1. NiTe [P63/mmc], on the lattice of PdTe: r2SCAN meta-GGA net magnetization 0.08 μB per atom
2. W2TaC3 [P-6m2]: r2SCAN meta-GGA volume 10.7 Å³ per atom
3. Ti2HfCN2 [P3m1]: PET-OMat-S (machine-learned potential) arithmetic mean of the Voigt and Reuss shear moduli 162.9 GPa, E_Hill 402.3 GPa, stiffness matrix element C11 465.2 GPa, stiffness matrix element C12 142.5 GPa, stiffness matrix element C13 151.2 GPa, stiffness matrix element C33 452.1 GPa
4. InB3N4 [P-43m, no. 215]: PET-OMAD-S (machine-learned potential) (remark: without LO-TO splitting) top zone-centre optical mode 994 cm^-1
5. MoSi2-type PdTi2, +1.5% biaxial strain in the (001) plane: MEAM (force field) (remark: doubtful: it relaxed to a cell whose proportions differ from the given one's by over 8%) volume 16.2 Å³ per atom [observed: unstrained PdTi2 (I4/mmm): volume 16.00 Å³/atom (diffraction)]
6. Al2NP [P3m1, no. 156]: DFT (PBEsol) stiffness matrix element C44 48.89 GPa, νH 0.292, empirically estimated Vickers hardness 8.517 GPa, speed of sound (longitudinal, polycrystalline) 8.359 km/s, vt (polycrystal) 4.530 km/s, Debye temperature from elastic constants 611.0 K
7. NbAgCuAl intermetallic [P4mm, no. 99]: r2SCAN meta-GGA (remark: doubtful) electron-phonon coupling strength λ 0.197
8. SnSi3 (tin silicide) [P3m1, no. 156]: revTPSS volume 23.5 Å³ per atom
9. Al3SrBa2Si3H3 [R3, no. 146]: PET-OMAD-S (machine-learned potential) bulk modulus 50 GPa
10. ScAlN2 (scandium aluminum nitride) [P3m1, no. 156], +2.4% biaxial strain in the (0001) plane: TPSS computed energy gap 2.87 eV
11. Zr2NbCN2 [I4mm]: AM05 (remark: doubtful: it includes the strain energy of another functional's geometry) formation energy -1.48 eV/atom
12. Hf2N2S [P-3m1, no. 164], at 3 GPa: DFT (PBEsol) a-axis length 3.537 angstrom, length of lattice vector c 6.301 angstrom, theoretical density 10.14 g cm⁻³, average distance from each atom to its closest neighbor 2.223 angstrom, smallest first-neighbour distance of sulfur 2.760 angstrom, distance from sulfur to the furthest atom in its first coordination sphere 3.074 angstrom
13. Ca3BN3 [P4/mmm, no. 123]: DFT (PBE) lowest q = 0 optical phonon frequency ν_opt (minus sign if imaginary) 109.7 cm^-1
14. RuIrNiAl3 intermetallic [P4mm, no. 99]: DFT (PBEsol) bulk modulus 212 GPa
15. YAlN2 (yttrium aluminum nitride) [P3m1, no. 156], +1% biaxial strain in the (0001) plane: HSE06@PBE computed minimum direct energy gap 3.396 eV
16. B1 scandium monosulfide, +0.8% uniaxial strain along [001]: DFT (PBEsol) volume 17.1 Å³ per atom [observed: unstrained ScS (Fm-3m): volume 17.23 Å³/atom (diffraction)]